Relaxed structures from a DFT study of Ag on Hf's site in HfSiO4 (I41/amd)

They can include metastable forms and reference structures, such as a clean host or a free molecule. Learned potentials proposed many of the starting structures, and made any amorphous part.

A periodic cell (1 Ag, 15 Hf, 64 O and 16 Si atoms, charge -1), relaxed in HSE06:
96
Lattice="6.5812 -6.5812 5.9708 6.5812 6.5812 5.9708 -6.5812 -6.5812 5.9708" pbc="T T T"
O -1.21 -1.646 2.642
O 1.21 -1.646 2.642
Si 0.001 -1.646 3.718
Hf 3.298 1.651 3.725
O 3.312 -2.856 4.141
O 3.313 -0.435 4.141
O 0.001 -2.867 4.779
O 0 -0.424 4.779
Hf 0.001 -4.945 5.227
Si 3.316 -1.646 5.23
O -4.503 -4.922 5.63
O -2.081 -4.929 5.635
O 2.082 -4.93 5.635
O 4.503 -4.922 5.63
O 2.082 1.638 5.635
O 4.504 1.631 5.63
O 2.068 -1.645 6.269
O 4.464 -1.646 6.375
Si -3.296 -4.928 6.711
Si 3.297 -4.928 6.711
Hf 0.001 -1.645 6.706
Si 3.297 1.637 6.711
Hf 6.582 4.936 6.712
Ag 6.581 -1.646 6.9
O 0 -6.13 7.143
O 6.581 -6.074 7.137
O 0 -3.714 7.105
O 6.581 -3.65 7.057
O 6.581 0.359 7.058
O 6.582 2.783 7.137
O -3.301 -6.144 7.786
O 3.302 -6.144 7.786
O -3.284 -3.725 7.795
O 3.285 -3.725 7.795
O 3.286 0.434 7.795
O 3.3 2.853 7.786
Hf -3.278 -8.227 8.202
Hf 3.278 -8.227 8.201
Si 0 -4.909 8.199
Si 6.582 -4.853 8.2
Hf 3.3 -1.646 8.223
Si 6.582 1.563 8.2
O -1.216 -8.226 8.572
O 1.217 -8.225 8.573
O -1.205 -1.646 8.616
O 1.206 -1.645 8.616
O 5.281 -1.647 8.838
O 7.881 -1.646 8.836
O -1.223 -4.869 9.256
O 1.223 -4.87 9.256
O 5.369 -4.866 9.275
O 7.794 -4.866 9.275
O 5.369 1.577 9.275
O 7.794 1.576 9.275
Si 0 -8.227 9.67
Hf 3.282 -4.93 9.696
Si 0 -1.646 9.705
Hf 3.282 1.639 9.696
Hf 9.88 1.639 9.696
Si 6.581 -1.646 9.775
O 3.27 -9.437 10.111
O 3.271 -7.017 10.112
O 3.234 -2.868 10.138
O 9.928 -2.868 10.138
O 3.235 -0.423 10.138
O 9.928 -0.424 10.138
O 0 -9.54 10.563
O 0 -6.917 10.567
O 0 -2.854 10.791
O 6.582 -2.863 10.85
O 0 -0.438 10.792
O 6.581 -0.428 10.849
Hf 0.001 -11.469 11.147
Hf 0.001 -4.986 11.145
Si 3.266 -8.227 11.201
Hf 6.582 -4.928 11.198
Si 3.27 -1.645 11.195
Si 9.893 -1.646 11.196
O 2.079 -4.95 11.601
O 4.5 -4.943 11.606
O 4.515 -8.227 12.239
O 2.119 -8.227 12.346
O 2.068 -1.645 12.285
O 4.488 -1.646 12.26
O 8.674 -1.645 12.26
O 11.095 -1.646 12.284
Si 3.285 -4.944 12.682
Hf 6.582 -1.645 12.704
O 6.581 -6.158 13.074
O 6.582 -3.741 13.114
O 3.296 -6.147 13.766
O 3.281 -3.728 13.757
Hf 3.282 -8.227 14.193
Si 6.582 -4.963 14.169
O 5.359 -5.005 15.227
O 7.804 -5.005 15.227

The host's own cell (HfSiO4), relaxed in DD-RSH-CAM with the lattice held:
{"group": "I4_1/amd", "origin": 2, "cell": {"a": 6.581, "c": 5.971}, "sites": [["Hf", "4b", 0, 0.25, 0.375], ["O", "16h", 0, 0.067, 0.6948], ["Si", "4a", 0, 0.25, 0.875]]}

A periodic cell (1 Ag, 15 Hf, 64 O and 16 Si atoms, charge +1), relaxed in DD-RSH-CAM with forces of up to 0.13 eV/Å left:
96
Lattice="6.5812 -6.5812 5.9708 6.5812 6.5812 5.9708 -6.5812 -6.5812 5.9708" pbc="T T T"
O -1.205 -1.649 2.637
O 1.206 -1.649 2.637
Si 0 -1.649 3.706
Hf 3.304 1.636 3.736
O 3.339 -2.853 4.154
O 3.337 -0.446 4.153
O 0 -2.844 4.795
O 0 -0.454 4.795
Si 3.375 -1.649 5.223
Hf 0 -4.91 5.256
O -4.5 -4.935 5.636
O -2.09 -4.931 5.649
O 2.09 -4.931 5.649
O 4.5 -4.937 5.636
O 2.09 1.632 5.649
O 4.5 1.637 5.636
O 2.142 -1.649 6.29
O 4.541 -1.648 6.38
Si -3.301 -4.935 6.719
Si 3.302 -4.935 6.719
Hf 0 -1.65 6.674
Si 3.302 1.636 6.719
Hf 6.581 4.932 6.699
O 0.001 -6.118 7.146
O 6.582 -6.053 7.134
O 0 -3.707 7.115
O 6.582 2.754 7.133
O 6.581 -3.643 7.162
Ag 6.581 -1.649 7.157
O 6.58 0.345 7.162
O -3.303 -6.138 7.799
O 3.303 -6.138 7.8
O -3.305 -3.725 7.792
O 3.306 -3.724 7.791
O 3.305 0.427 7.793
O 3.303 2.84 7.799
Hf -3.274 -8.23 8.206
Hf 3.274 -8.23 8.206
Si 0 -4.905 8.205
Si 6.581 -4.902 8.25
Hf 3.192 -1.649 8.211
Si 6.581 1.604 8.25
O -1.203 -8.229 8.605
O 1.203 -8.232 8.605
O -1.188 -1.649 8.615
O 1.188 -1.649 8.615
O 5.392 -1.654 8.721
O 7.771 -1.647 8.721
O -1.214 -4.865 9.261
O 1.215 -4.863 9.261
O 5.376 -4.902 9.309
O 7.788 -4.901 9.309
O 5.375 1.604 9.309
O 7.787 1.604 9.309
Si 0 -8.23 9.716
Hf 3.279 -4.945 9.706
Si 0 -1.649 9.718
Hf 3.279 1.647 9.707
Hf 9.884 1.647 9.707
Si 6.582 -1.649 9.861
O 3.245 -9.433 10.124
O 3.243 -7.026 10.125
O 3.316 -2.842 10.107
O 9.847 -2.843 10.108
O 3.316 -0.455 10.107
O 9.847 -0.456 10.107
O -0.002 -9.53 10.618
O 0.002 -6.93 10.617
O 6.583 -2.875 10.837
O 0 -2.85 10.79
O 0 -0.448 10.79
O 6.58 -0.423 10.836
Hf 0 -11.47 11.136
Hf 0 -4.99 11.136
Si 3.207 -8.23 11.194
Hf 6.582 -4.969 11.227
Si 3.297 -1.649 11.201
Si 9.866 -1.649 11.201
O 2.081 -4.943 11.607
O 4.491 -4.949 11.62
O 4.44 -8.229 12.261
O 2.085 -1.649 12.261
O 4.504 -1.649 12.269
O 8.659 -1.648 12.269
O 11.078 -1.649 12.261
O 2.041 -8.231 12.35
Si 3.28 -4.945 12.69
Hf 6.581 -1.649 12.782
O 6.582 -6.172 13.086
O 6.581 -3.762 13.117
O 3.276 -6.155 13.762
O 3.279 -3.742 13.77
Hf 3.389 -8.231 14.182
Si 6.581 -4.974 14.176
O 5.367 -5.015 15.232
O 7.795 -5.014 15.232

A periodic cell (1 Ag, 15 Hf, 64 O and 16 Si atoms, charge +1, net moment 2 μB), relaxed in DD-RSH-CAM with forces of up to 0.10 eV/Å left:
96
Lattice="6.5812 -6.5812 5.9708 6.5812 6.5812 5.9708 -6.5812 -6.5812 5.9708" pbc="T T T"
O -1.184 -1.649 2.64
O 1.229 -1.649 2.646
Si 0.025 -1.649 3.712
Hf 3.282 1.633 3.741
O 3.336 -2.85 4.157
O 3.336 -0.448 4.157
O 0.014 -2.852 4.79
O 0.014 -0.447 4.79
Hf -0.006 -4.924 5.245
Si 3.348 -1.649 5.231
O -4.507 -4.915 5.633
O 2.082 -4.92 5.643
O 4.481 -4.934 5.63
O 2.082 1.622 5.643
O 4.481 1.636 5.63
O -2.093 -4.943 5.653
O 2.114 -1.649 6.288
O 4.481 -1.649 6.408
Si -3.309 -4.926 6.713
Si 3.288 -4.929 6.718
Hf 0.039 -1.649 6.691
Si 3.288 1.631 6.718
Hf 6.596 4.932 6.72
O 6.577 -6.063 7.141
O -0.001 -3.712 7.119
O 6.499 -3.641 7.135
Ag 6.405 -1.649 7.077
O 6.498 0.342 7.135
O 6.577 2.765 7.14
O -0.004 -6.122 7.153
O -3.339 -3.677 7.745
O -3.302 -6.116 7.808
O 3.294 -6.135 7.792
O 3.283 -3.722 7.797
O 3.284 0.424 7.797
O 3.294 2.836 7.792
Hf -3.258 -8.23 8.206
Hf 3.297 -8.23 8.173
Si -0.009 -4.909 8.21
Si 6.56 -4.878 8.228
Hf 3.172 -1.649 8.223
Si 6.56 1.58 8.229
O -1.185 -8.23 8.606
O 1.234 -8.231 8.611
O -1.2 -1.649 8.65
O 1.176 -1.649 8.626
O 7.729 -1.649 8.631
O 5.253 -1.652 8.969
O -1.231 -4.859 9.261
O 1.205 -4.873 9.268
O 5.366 -4.884 9.309
O 7.779 -4.882 9.285
O 5.366 1.586 9.309
O 7.779 1.584 9.285
Si 0.024 -8.23 9.714
Hf 3.275 -4.925 9.702
Si -0.004 -1.649 9.739
Hf 3.275 1.627 9.702
Hf 9.864 1.651 9.712
Si 6.666 -1.649 9.852
O 3.351 -9.448 10.112
O 3.351 -7.013 10.113
O 3.267 -2.848 10.13
O 9.859 -2.844 10.111
O 3.267 -0.45 10.129
O 9.859 -0.454 10.111
O 0.01 -9.527 10.621
O 0.01 -6.934 10.621
O 0.007 -2.852 10.805
O 0.007 -0.446 10.805
O 6.652 -2.867 10.854
O 6.652 -0.431 10.853
Si 3.457 -8.23 11.12
Hf -0.015 -11.469 11.159
Hf -0.015 -4.991 11.159
Hf 6.575 -4.955 11.216
Si 3.29 -1.649 11.213
Si 9.881 -1.649 11.201
O 2.074 -4.965 11.604
O 4.488 -4.937 11.624
O 2.143 -8.231 12.199
O 4.553 -8.23 12.275
O 2.094 -1.649 12.289
O 4.509 -1.649 12.267
O 8.687 -1.649 12.277
O 11.088 -1.649 12.266
Si 3.272 -4.954 12.684
Hf 6.598 -1.649 12.769
O 6.58 -6.168 13.09
O 6.577 -3.757 13.124
O 3.242 -6.202 13.716
O 3.28 -3.763 13.779
Hf 3.382 -8.23 14.23
Si 6.572 -4.971 14.181
O 5.35 -5.02 15.232
O 7.786 -5.006 15.239

A periodic cell (1 Ag, 15 Hf, 64 O and 16 Si atoms, net moment 1 μB), relaxed in DD-RSH-CAM:
96
Lattice="6.5812 -6.5812 5.9708 6.5812 6.5812 5.9708 -6.5812 -6.5812 5.9708" pbc="T T T"
O -1.203 -1.646 2.628
O 1.204 -1.646 2.628
Si 0 -1.646 3.701
Hf 3.3 1.644 3.723
O 3.305 -2.847 4.145
O 3.305 -0.444 4.145
O 0.001 -2.853 4.772
O 0 -0.439 4.772
Hf 0 -4.917 5.235
Si 3.314 -1.645 5.23
O -4.493 -4.933 5.628
O -2.084 -4.934 5.637
O 2.085 -4.934 5.636
O 4.493 -4.933 5.627
O 2.085 1.642 5.636
O 4.493 1.641 5.627
O 2.061 -1.645 6.267
O 4.44 -1.645 6.382
Si -3.294 -4.934 6.708
Si 3.294 -4.934 6.707
Hf 0 -1.646 6.685
Si 3.294 1.643 6.708
Hf 6.582 4.936 6.697
Ag 6.582 -1.646 6.99
O 0.001 -6.12 7.147
O 6.581 -6.064 7.129
O 0.001 -3.715 7.108
O 6.581 -3.645 7.104
O 6.581 0.353 7.104
O 6.582 2.772 7.129
O -3.299 -6.139 7.786
O 3.299 -6.138 7.786
O -3.281 -3.732 7.785
O 3.282 -3.732 7.785
O 3.281 0.441 7.785
O 3.299 2.847 7.786
Hf -3.281 -8.227 8.2
Hf 3.281 -8.227 8.202
Si 0 -4.907 8.203
Si 6.582 -4.873 8.21
Hf 3.214 -1.646 8.174
Si 6.582 1.581 8.21
O -1.206 -8.227 8.593
O 1.207 -8.227 8.593
O -1.191 -1.646 8.615
O 1.191 -1.646 8.615
O 5.344 -1.646 8.797
O 7.818 -1.646 8.796
O -1.214 -4.871 9.26
O 1.215 -4.871 9.259
O 5.377 -4.878 9.281
O 7.786 -4.877 9.281
O 5.377 1.586 9.281
O 7.786 1.586 9.281
Si 0 -8.227 9.697
Hf 3.282 -4.937 9.696
Si 0 -1.646 9.712
Hf 3.283 1.646 9.696
Hf 9.881 1.646 9.694
Si 6.582 -1.646 9.85
O 3.277 -9.429 10.115
O 3.277 -7.025 10.115
O 3.297 -2.846 10.104
O 9.866 -2.846 10.104
O 3.297 -0.446 10.104
O 9.867 -0.446 10.104
O 0 -9.524 10.601
O 0 -6.93 10.6
O 6.582 -2.865 10.849
O 0 -2.849 10.784
O 0 -0.442 10.784
O 6.582 -0.426 10.849
Hf 0.001 -11.464 11.15
Hf 0.001 -4.989 11.149
Si 3.268 -8.227 11.2
Hf 6.581 -4.956 11.206
Si 3.289 -1.645 11.186
Si 9.874 -1.645 11.186
O 2.088 -4.94 11.599
O 4.497 -4.939 11.607
O 4.521 -8.227 12.237
O 2.082 -1.645 12.256
O 4.495 -1.645 12.258
O 8.669 -1.645 12.259
O 11.081 -1.645 12.257
O 2.143 -8.227 12.352
Si 3.287 -4.938 12.679
Hf 6.581 -1.645 12.756
O 6.582 -6.158 13.079
O 6.582 -3.753 13.118
O 3.3 -6.141 13.756
O 3.282 -3.734 13.757
Hf 3.368 -8.227 14.143
Si 6.582 -4.965 14.173
O 5.367 -5.001 15.23
O 7.796 -5.001 15.23

A periodic cell (1 Ag, 15 Hf, 64 O and 16 Si atoms, charge -1, net moment 2 μB), relaxed in DD-RSH-CAM with forces of up to 0.14 eV/Å left:
96
Lattice="6.5812 -6.5812 5.9708 6.5812 6.5812 5.9708 -6.5812 -6.5812 5.9708" pbc="T T T"
O -1.209 -1.646 2.647
O 1.209 -1.646 2.647
Si 0 -1.646 3.712
Hf 3.297 1.646 3.727
O 3.292 -2.849 4.139
O 3.292 -0.442 4.139
O 0 -2.852 4.784
O 0 -0.439 4.784
Hf 0.002 -4.922 5.23
Si 3.293 -1.645 5.222
O -4.488 -4.944 5.626
O -2.083 -4.934 5.64
O 2.083 -4.934 5.642
O 4.489 -4.944 5.628
O 2.083 1.643 5.641
O 4.489 1.653 5.628
O 2.047 -1.645 6.266
O 4.419 -1.646 6.351
Si -3.293 -4.936 6.709
Si 3.293 -4.937 6.709
Hf 0.002 -1.645 6.698
Si 3.293 1.645 6.709
Hf 6.58 4.936 6.695
Ag 6.581 -1.646 7.028
O 0 -6.127 7.144
O 6.582 -3.764 7.109
O 0 -3.722 7.115
O 6.582 0.472 7.109
O 6.582 -6.155 7.151
O 6.582 2.864 7.151
O -3.295 -6.141 7.783
O 3.296 -6.142 7.783
O -3.284 -3.737 7.787
O 3.284 -3.736 7.787
O 3.285 0.445 7.787
O 3.296 2.851 7.783
Hf -3.284 -8.227 8.205
Hf 3.285 -8.227 8.2
Si 0 -4.917 8.207
Si 6.581 -4.94 8.209
Hf 3.26 -1.646 8.168
Si 6.581 1.649 8.209
O -1.207 -8.227 8.594
O 1.208 -8.227 8.595
O -1.2 -1.646 8.614
O 1.2 -1.646 8.615
O 5.34 -1.646 8.762
O 7.823 -1.646 8.762
O -1.218 -4.885 9.257
O 1.218 -4.885 9.258
O 5.378 -4.926 9.29
O 7.785 -4.926 9.29
O 5.378 1.635 9.29
O 7.785 1.635 9.29
Si 0 -8.227 9.701
Hf 3.285 -4.935 9.694
Si 0 -1.646 9.704
Hf 3.284 1.644 9.694
Hf 9.879 1.644 9.698
Si 6.581 -1.646 9.796
O 3.29 -9.43 10.109
O 3.29 -7.024 10.109
O 3.288 -2.851 10.112
O 9.875 -2.852 10.111
O 3.288 -0.44 10.112
O 9.875 -0.44 10.111
O 0.001 -9.528 10.601
O 0 -6.926 10.601
O 0.001 -2.852 10.772
O 6.581 -2.86 10.828
O 0.001 -0.439 10.772
O 6.581 -0.432 10.827
Hf -0.001 -11.459 11.18
Si 3.289 -8.227 11.194
Hf -0.001 -4.995 11.18
Hf 6.583 -4.95 11.201
Si 3.29 -1.646 11.184
Si 9.873 -1.646 11.183
O 2.093 -4.929 11.597
O 4.498 -4.939 11.611
O 4.535 -8.227 12.238
O 2.163 -8.227 12.323
O 2.088 -1.645 12.261
O 4.496 -1.645 12.257
O 8.667 -1.645 12.255
O 11.075 -1.646 12.26
Si 3.288 -4.936 12.679
Hf 6.583 -1.646 12.736
O 6.581 -6.151 13.086
O 6.581 -3.745 13.115
O 3.297 -6.135 13.758
O 3.286 -3.731 13.754
Hf 3.322 -8.227 14.141
Si 6.582 -4.956 14.177
O 5.363 -4.988 15.228
O 7.799 -4.988 15.229

A periodic cell (1 Ag, 15 Hf, 64 O and 16 Si atoms, charge -2, net moment 1 μB), relaxed in DD-RSH-CAM with forces of up to 0.12 eV/Å left:
96
Lattice="6.5812 -6.5812 5.9708 6.5812 6.5812 5.9708 -6.5812 -6.5812 5.9708" pbc="T T T"
O -1.212 -1.651 2.669
O 1.214 -1.651 2.67
Si 0 -1.651 3.731
Hf 3.297 1.646 3.728
O 3.304 -2.854 4.146
O 3.304 -0.447 4.147
O 0.001 -2.865 4.791
O 0.001 -0.438 4.792
Hf 0 -4.948 5.226
Si 3.291 -1.651 5.236
O -4.488 -4.943 5.635
O -2.084 -4.936 5.647
O 2.085 -4.936 5.645
O 4.489 -4.943 5.633
O 2.086 1.635 5.645
O 4.489 1.641 5.633
O 2.044 -1.651 6.262
O 4.43 -1.651 6.36
Si -3.293 -4.938 6.716
Si 3.295 -4.938 6.715
Hf 0 -1.651 6.719
Ag 6.582 -1.651 6.72
Si 3.295 1.636 6.716
Hf 6.583 4.932 6.713
O 0.001 -6.135 7.148
O 6.582 -3.8 7.074
O 0.001 -3.734 7.117
O 6.581 0.499 7.072
O 6.581 -6.186 7.169
O 6.581 2.886 7.17
O -3.295 -6.148 7.786
O 3.296 -6.147 7.786
O -3.288 -3.743 7.798
O 3.29 -3.744 7.798
O 3.29 0.442 7.799
O 3.297 2.845 7.787
Hf -3.284 -8.232 8.205
Hf 3.284 -8.231 8.208
Si 0.001 -4.923 8.21
Si 6.582 -4.941 8.197
Hf 3.337 -1.651 8.215
Si 6.582 1.639 8.196
O -1.211 -8.233 8.566
O 1.212 -8.233 8.566
O -1.205 -1.651 8.623
O 1.206 -1.651 8.623
O 5.275 -1.65 8.85
O 7.89 -1.65 8.85
O -1.22 -4.888 9.259
O 1.221 -4.888 9.259
O 5.378 -4.928 9.285
O 7.786 -4.928 9.286
O 5.378 1.626 9.285
O 7.785 1.626 9.286
Si 0 -8.232 9.657
Hf 3.285 -4.935 9.703
Si 0.001 -1.651 9.702
Si 6.582 -1.651 9.747
Hf 3.284 1.633 9.704
Hf 9.879 1.634 9.7
O 3.279 -9.436 10.117
O 3.279 -7.028 10.118
O 3.239 -2.872 10.144
O 9.925 -2.871 10.144
O 3.238 -0.43 10.144
O 9.926 -0.43 10.144
O 0 -9.539 10.554
O 0 -6.924 10.553
O 0 -2.856 10.781
O 6.582 -2.862 10.838
O 0 -0.445 10.78
O 6.582 -0.44 10.838
Hf 0.002 -11.477 11.19
Si 3.292 -8.232 11.206
Hf 0.002 -4.988 11.188
Hf 6.581 -4.935 11.196
Si 3.273 -1.651 11.192
Si 9.89 -1.65 11.193
O 2.093 -4.94 11.605
O 4.497 -4.947 11.617
O 4.538 -8.232 12.232
O 2.152 -8.231 12.329
O 2.083 -1.651 12.285
O 4.484 -1.651 12.255
O 8.68 -1.651 12.256
O 11.08 -1.651 12.287
Si 3.288 -4.945 12.687
Hf 6.581 -1.65 12.688
O 6.582 -6.149 13.088
O 6.583 -3.749 13.118
O 3.293 -6.14 13.769
O 3.286 -3.735 13.757
Hf 3.246 -8.232 14.183
Si 6.582 -4.959 14.181
O 5.362 -4.994 15.23
O 7.802 -4.994 15.229

A periodic cell (1 Ag, 15 Hf, 64 O and 16 Si atoms, charge -3), relaxed in DD-RSH-CAM:
96
Lattice="6.5812 -6.5812 5.9708 6.5812 6.5812 5.9708 -6.5812 -6.5812 5.9708" pbc="T T T"
O -1.219 -1.646 2.679
O 1.22 -1.645 2.679
Si 0 -1.646 3.731
Hf 3.298 1.652 3.729
O 3.273 -2.851 4.129
O 3.273 -0.442 4.129
O 0.001 -2.866 4.783
O 0.001 -0.427 4.784
Hf 0 -4.936 5.23
Si 3.224 -1.646 5.217
O -4.483 -4.94 5.63
O 4.484 -4.939 5.629
O 4.483 1.647 5.628
O -2.082 -4.929 5.654
O 2.083 -4.929 5.654
O 2.083 1.636 5.653
O 1.969 -1.646 6.225
O 4.32 -1.646 6.346
Si -3.296 -4.932 6.717
Si 3.296 -4.932 6.716
Hf 0 -1.646 6.731
Ag 6.582 -1.645 6.717
Si 3.296 1.639 6.716
Hf 6.582 4.936 6.702
O 6.583 -3.907 7.087
O 0.001 -3.736 7.121
O 6.581 0.617 7.087
O 6.581 -6.259 7.207
O 0.001 -6.134 7.152
O 6.581 2.968 7.21
O -3.298 -6.145 7.779
O 3.298 -6.144 7.779
O -3.288 -3.744 7.803
O 3.288 -3.744 7.804
O 3.288 0.452 7.804
O 3.299 2.852 7.779
Hf -3.291 -8.228 8.199
Hf 3.291 -8.228 8.203
Si 6.582 -5.004 8.216
Si 0 -4.923 8.217
Hf 3.356 -1.646 8.19
Si 6.582 1.712 8.216
O -1.214 -8.228 8.565
O 1.214 -8.228 8.565
O -1.211 -1.647 8.629
O 1.211 -1.647 8.628
O 5.25 -1.647 8.889
O 7.914 -1.646 8.89
O 5.376 -4.954 9.303
O 7.786 -4.955 9.304
O -1.228 -4.883 9.252
O 1.229 -4.883 9.252
O 5.376 1.662 9.303
O 7.787 1.662 9.304
Si 0 -8.228 9.663
Hf 3.284 -4.929 9.704
Si 0 -1.647 9.702
Si 6.582 -1.647 9.741
Hf 3.284 1.637 9.703
Hf 9.88 1.637 9.7
O 3.308 -9.433 10.1
O 3.308 -7.022 10.1
O 3.237 -2.875 10.151
O 9.926 -2.874 10.152
O 3.238 -0.418 10.151
O 9.927 -0.418 10.151
O 0 -9.56 10.515
O 0 -6.895 10.513
O 0 -2.857 10.776
O 6.582 -2.861 10.839
O 0 -0.436 10.775
O 6.581 -0.432 10.838
Hf 0.001 -11.454 11.215
Si 3.358 -8.228 11.187
Hf 0.001 -5.002 11.215
Hf 6.581 -4.937 11.202
Si 3.277 -1.646 11.186
Si 9.886 -1.646 11.187
O 2.098 -4.935 11.6
O 4.499 -4.945 11.625
O 4.614 -8.227 12.195
O 2.262 -8.228 12.316
O 2.089 -1.646 12.282
O 4.488 -1.646 12.251
O 8.675 -1.646 12.252
O 11.073 -1.646 12.283
Si 3.286 -4.942 12.687
Hf 6.581 -1.647 12.687
O 6.582 -6.138 13.092
O 6.582 -3.74 13.123
O 3.283 -3.729 13.75
O 3.293 -6.13 13.774
Hf 3.226 -8.228 14.158
Si 6.581 -4.95 14.188
O 5.353 -4.99 15.223
O 7.81 -4.99 15.223

A periodic cell (1 Ag, 15 Hf, 64 O and 16 Si atoms, charge -1), relaxed in DD-RSH-CAM with forces of up to 0.11 eV/Å left:
96
Lattice="6.5812 -6.5812 5.9708 6.5812 6.5812 5.9708 -6.5812 -6.5812 5.9708" pbc="T T T"
O -1.2 -1.647 2.638
O 1.201 -1.646 2.638
Si 0.001 -1.646 3.716
Hf 3.299 1.652 3.725
O 3.306 -2.849 4.14
O 3.306 -0.442 4.141
O 0 -2.86 4.775
O 0 -0.431 4.775
Hf 0.001 -4.945 5.229
Si 3.309 -1.646 5.229
O -4.496 -4.92 5.631
O -2.087 -4.931 5.636
O 2.088 -4.931 5.636
O 4.496 -4.92 5.631
O 2.088 1.639 5.636
O 4.496 1.629 5.632
O 2.068 -1.645 6.267
O 4.449 -1.646 6.369
Si -3.296 -4.929 6.71
Si 3.296 -4.929 6.71
Hf 0.001 -1.645 6.707
Si 3.296 1.637 6.71
Hf 6.582 4.936 6.707
Ag 6.581 -1.646 6.933
O 0 -6.121 7.144
O 6.581 -6.049 7.133
O 0 -3.721 7.107
O 6.581 -3.631 7.07
O 6.581 0.341 7.07
O 6.582 2.758 7.133
O -3.3 -6.137 7.784
O 3.301 -6.137 7.784
O -3.282 -3.733 7.793
O 3.283 -3.733 7.793
O 3.284 0.442 7.793
O 3.3 2.846 7.784
Hf -3.278 -8.227 8.201
Hf 3.278 -8.226 8.2
Si 0 -4.909 8.2
Si 6.581 -4.844 8.203
Hf 3.3 -1.646 8.217
Si 6.582 1.553 8.203
O -1.208 -8.226 8.573
O 1.209 -8.226 8.573
O -1.199 -1.646 8.619
O 1.199 -1.645 8.619
O 5.293 -1.646 8.838
O 7.868 -1.646 8.836
O -1.215 -4.874 9.256
O 1.215 -4.874 9.256
O 5.375 -4.861 9.275
O 7.788 -4.861 9.275
O 5.375 1.571 9.274
O 7.788 1.57 9.274
Si 0 -8.227 9.67
Hf 3.282 -4.929 9.696
Si 0 -1.646 9.705
Hf 3.282 1.638 9.696
Hf 9.881 1.638 9.696
Si 6.581 -1.646 9.782
O 3.277 -9.43 10.111
O 3.277 -7.023 10.111
O 3.239 -2.861 10.137
O 9.923 -2.86 10.137
O 3.24 -0.431 10.137
O 9.923 -0.431 10.137
O 0 -9.532 10.564
O 0 -6.925 10.566
O 0 -2.847 10.79
O 0 -0.445 10.79
O 6.582 -2.855 10.853
O 6.581 -0.436 10.852
Hf 0 -11.461 11.146
Hf 0.001 -4.994 11.144
Si 3.274 -8.227 11.2
Hf 6.582 -4.928 11.2
Si 3.27 -1.645 11.194
Si 9.893 -1.646 11.194
O 2.086 -4.952 11.603
O 4.494 -4.941 11.607
O 4.516 -8.227 12.238
O 2.134 -8.227 12.34
O 2.073 -1.645 12.28
O 4.479 -1.645 12.259
O 8.683 -1.645 12.259
O 11.09 -1.646 12.279
Si 3.286 -4.944 12.681
Hf 6.582 -1.645 12.707
O 6.581 -6.152 13.077
O 6.582 -3.75 13.115
O 3.299 -6.14 13.764
O 3.282 -3.735 13.755
Hf 3.281 -8.227 14.187
Si 6.582 -4.963 14.169
O 5.368 -5 15.227
O 7.795 -5 15.227

A periodic cell (1 Ag, 15 Hf, 64 O and 16 Si atoms, charge +1, net moment 2 μB), relaxed in HSE06 with forces of up to 0.19 eV/Å left:
96
Lattice="6.5812 -6.5812 5.9708 6.5812 6.5812 5.9708 -6.5812 -6.5812 5.9708" pbc="T T T"
O -1.196 -1.649 2.64
O 1.235 -1.649 2.647
Si 0.021 -1.649 3.715
Hf 3.281 1.634 3.741
O 3.339 -2.859 4.152
O 3.339 -0.439 4.152
O 0.016 -2.859 4.794
O 0.016 -0.439 4.794
Hf -0.006 -4.925 5.248
Si 3.352 -1.649 5.223
O -4.518 -4.925 5.631
O 2.076 -4.92 5.643
O 4.49 -4.942 5.63
O 2.076 1.621 5.643
O 4.49 1.643 5.63
O -2.088 -4.948 5.651
O 2.12 -1.649 6.287
O 4.499 -1.649 6.396
Si -3.312 -4.934 6.711
Si 3.29 -4.929 6.72
Hf 0.044 -1.649 6.695
Si 3.29 1.631 6.72
Hf 6.598 4.932 6.718
O 6.577 -6.085 7.142
O -0.002 -3.707 7.118
O 6.505 -3.663 7.128
Ag 6.407 -1.649 7.078
O 6.505 0.365 7.128
O 6.577 2.787 7.141
O -0.006 -6.133 7.151
O -3.346 -3.676 7.743
O -3.303 -6.128 7.81
O 3.295 -6.143 7.797
O 3.295 -3.716 7.802
O 3.295 0.418 7.802
O 3.295 2.845 7.797
Hf -3.257 -8.23 8.207
Hf 3.297 -8.23 8.182
Si -0.01 -4.911 8.209
Si 6.561 -4.895 8.234
Hf 3.203 -1.649 8.231
Si 6.561 1.597 8.234
O -1.192 -8.23 8.609
O 1.244 -8.231 8.618
O -1.204 -1.649 8.645
O 1.191 -1.649 8.623
O 7.753 -1.649 8.632
O 5.27 -1.651 8.896
O -1.24 -4.857 9.262
O 1.211 -4.875 9.268
O 5.359 -4.894 9.315
O 7.787 -4.888 9.29
O 5.359 1.596 9.315
O 7.787 1.591 9.29
Si 0.024 -8.23 9.718
Hf 3.272 -4.925 9.704
Si 0 -1.649 9.734
Hf 3.272 1.627 9.704
Hf 9.863 1.649 9.712
Si 6.632 -1.649 9.826
O 3.336 -9.457 10.122
O 3.335 -7.004 10.122
O 3.265 -2.856 10.131
O 9.853 -2.854 10.107
O 3.264 -0.442 10.13
O 9.853 -0.444 10.107
O 0.009 -9.53 10.636
O 0.009 -6.931 10.636
O 0.011 -2.858 10.805
O 6.652 -2.873 10.843
O 0.011 -0.44 10.805
O 6.652 -0.425 10.842
Si 3.425 -8.23 11.139
Hf -0.016 -11.481 11.158
Hf -0.016 -4.979 11.158
Hf 6.576 -4.955 11.218
Si 3.295 -1.649 11.213
Si 9.879 -1.649 11.198
O 2.063 -4.954 11.602
O 4.493 -4.932 11.622
O 2.126 -8.231 12.226
O 4.55 -8.23 12.28
O 2.092 -1.649 12.293
O 4.523 -1.649 12.267
O 8.68 -1.649 12.282
O 11.095 -1.649 12.264
Si 3.269 -4.945 12.682
Hf 6.603 -1.649 12.763
O 6.579 -6.173 13.088
O 6.575 -3.746 13.122
O 3.235 -6.203 13.714
O 3.278 -3.751 13.78
Hf 3.374 -8.23 14.22
Si 6.571 -4.968 14.18
O 5.341 -5.022 15.233
O 7.793 -5.004 15.239
